DFT results

Within r²SCAN+U fit to orders, SrNi2F6 in I-42m (transition: Néel) is found to have a Weiss temperature θ from a fit to spin-configuration energies of -247 K, a magnon bandwidth from energy mapping of 61 meV and a spin-wave velocity vsw from exchange constants fitted to different magnetic orders of 23.6 km s⁻¹. Within DFT (r²SCAN), LiFe(PO₄)(OH) in P1̄, #2 is found to have a r2SCAN mean-field band gap underlying one-shot GW of 2.01 eV. TlSbTeSe in P2₁/c, #14 was studied in DFT-r2SCAN, where its compression modulus equals 18 GPa. Sn3Ge2Br8 in R-3m was studied in DFT-HSE06, where its calculated Eg^dir equals 0.42 eV. Within DFT-HSE06, Na₂NbSbO₆ in R3, #146 is found to have a calculated Eg of 4.50 eV. La3Mg4Cd4 in R-3m was studied in DFT-r2SCAN, where its shear modulus G equals 26.7 GPa and its Young's modulus equals 65.8 GPa. AgInF₄ in I4̄m2, #119 was studied in DFT-PBE, where its total magnetic moment per atom equals 0.00 Bohr magnetons per atom. SrYCo2O6 in Imm2 was studied in DFT-r2SCAN, where its mean atomic volume equals 10.8 Å^3/atom. Lu₂Se₃ in P2₁/m, #11 was studied in r²SCAN+rVV10, where its calculated Eg equals 1.19 eV. Within DFT-r2SCAN, TmLuS₃ in R3, #146 is found to have a mean atomic volume of 24.9 Å^3/atom. Tl₂Pt₃S₄ in P4₂/m, #84 was studied in r²SCAN+rVV10, where its calculated density equals 9.44 g/cm3 and its cohesive energy (E_coh) equals 4.39 eV per atom. Within DFT-r2SCAN, SiAsH in P3m1, #156 is found to have a total magnetic moment per atom of 0.00 Bohr magnetons per atom. K2NiMn2S4 in C222 was studied in DFT-r2SCAN, where its total magnetic moment per atom equals 0.00 Bohr magnetons per atom. Within r²SCAN+rVV10, Zr₂BCl₂ in P3̄m1, #164 is found to have a calculated density of 4.56 g/cm3, an energy above the lowest-energy combination of other phases of -70 meV/atom, a cohesive energy (E_coh) of 5.84 eV per atom and an electronic DOS g(EF) of 0.22 per eV per atom. S in P3₁21, #152 was studied in r²SCAN+rVV10, where its mean atomic volume equals 23.8 Å^3/atom. Experiment gives S (Fddd) a volume of 26.15 Å³/atom (293 K, diffraction). IrSbP in P2₁/c, #14 was studied in DFT-r2SCAN, where its calculated density equals 10.24 g/cm3, its energy above the lowest-energy combination of other phases equals -11 meV/atom and its cohesive energy (E_coh) equals 4.99 eV per atom. Bi(HSeO3)(SeO3) in Cmc21 was studied in r²SCAN+D4, where its mean atomic volume equals 16.7 Å^3/atom. Within r²SCAN+rVV10, La₂MoO₆ in I4̄2m, #121 is found to have an E_f of -3.12 eV per atom. Ti₂Cd₅Al₂B₂ in P6̄m2, #187 was studied in DFT-r2SCAN, where its total magnetic moment per atom equals 0.00 Bohr magnetons per atom. Within DFT-r2SCAN, Ta₂VRe in P4/mmm, #123 is found to have a shear modulus G of 93 GPa and a Young's modulus of 245 GPa. CaFe2O4 in R-3 was studied in r²SCAN+U, where its E_f equals -2.13 eV per atom. As measured, CaFe2O4 (Pnma) has a formation enthalpy of -2.19 eV/atom (298 K, thermochemical tables). VNi₂ in Fd3̄m, #227 was studied in DFT-r2SCAN, where its compression modulus equals 193 GPa. CsNiI₃ in Pm3̄m, #221 was studied in r²SCAN+rVV10 fit to orders, Monte Carlo, where its antiferromagnetic ordering temperature T_N by total-energy mapping equals 579 K. CdZn₂CrTe₄ in I222, #23 was studied in r²SCAN+rVV10, where its total magnetic moment per atom equals 0.50 Bohr magnetons per atom.